First-principles data

## Ge2Sb2Se5 (space group P-3m1)
rev-vdW-DF2 results
formation energy from the elements: -0.26 eV atom⁻¹

## CoAg (space group P-6m2), (11-20) surface, 5.3 Å film
PBE results
net spin moment: 0.88 μB/atom

## SnCO4 (space group I-4), (100) surface, 9.7 Å film
PBE results
conduction band minimum below the vacuum level: 6.26 eV

## η2-AlCu
PBE results
cell parameter a: 12.11 Å
unit-cell edge length b: 4.101 Å
c lattice constant: 6.927 Å
ρ_calc: 5.318 g/cm³
average distance from each atom to its closest neighbor: 2.474 Å
interaxial angle β in the conventional cell: 124.7 °
observed: density 5.31 g/cm³ (η)

## KSbS₂ (space group C2/c), (001) surface, 14.8 Å film
PBE+D3(BJ) results
conduction band minimum below the vacuum level: 3.41 eV

## NaGaGe₂O₆ clinopyroxene
PBEsol results
mean interatomic distance between germanium and its 4 nearest neighbouring atoms: 1.760 Å

## Cd₃ZnSe₄ (space group P-43m), antimony-for-selenium substitution, 1 in 16
PBEsol results
cell parameter a: 5.997 Å
mean distance between the dopant and its 4 nearest neighbours: 2.684 Å
ΔV/V (per-atom volumes): 1.165 %

## BaMn2P2 (space group I4/mmm)
LDA results
density of states within about 0.4 eV of the Fermi energy: 0.833 states/eV per atom
spin polarisation of the electronic states near the Fermi level: -31.95 %
maximum local spin moment: 1.253 μ_B
observed: BaMn2P2 (ThCr2Si2-type tetragonal, I4/mmm): ordered moment 4.2 μB (powder, for Mn, neutron diffraction)

## 1T-HfS2 (space group P-3m1), sheet, 4 layers
optB86b-vdW results
VBM depth below vacuum: 6.45 eV

## Ga2AlPAs2 (space group P3m1), neutral Cu interstitial, 24-atom cell
PBEsol results
remark: doubtful
net μ_spin per cell: 0.230 μ_B
maximum local spin moment: 0.024 μ_B

## Li₂CrF₆ (space group P4₂/mnm)
PBEsol results
remark: doubtful
maximum local spin moment: 1.608 μ_B

## half-Heusler TaFeSb (space group F-43m), (110) surface, 10.5 Å film
SCAN results
remark: doubtful
electron work function: 4.23 eV

## B2 PtAl (space group Pm-3m), (110) surface, 4.3 Å film
LDA results
electron work function: 5.03 eV

## BaGa₂As₂ (space group P2₁/c), (010) surface, 19.7 Å film
PBEsol results
conduction band minimum below the vacuum level: 2.69 eV

## Rb₂BrI (space group P4/mmm), (110) surface, 10.6 Å film
PBEsol results
VBM depth below vacuum: 5.72 eV

## β-SbO2 (space group C2/c), (001) surface, 11.7 Å film
PBEsol results
E_surf: 1.56 J/m^2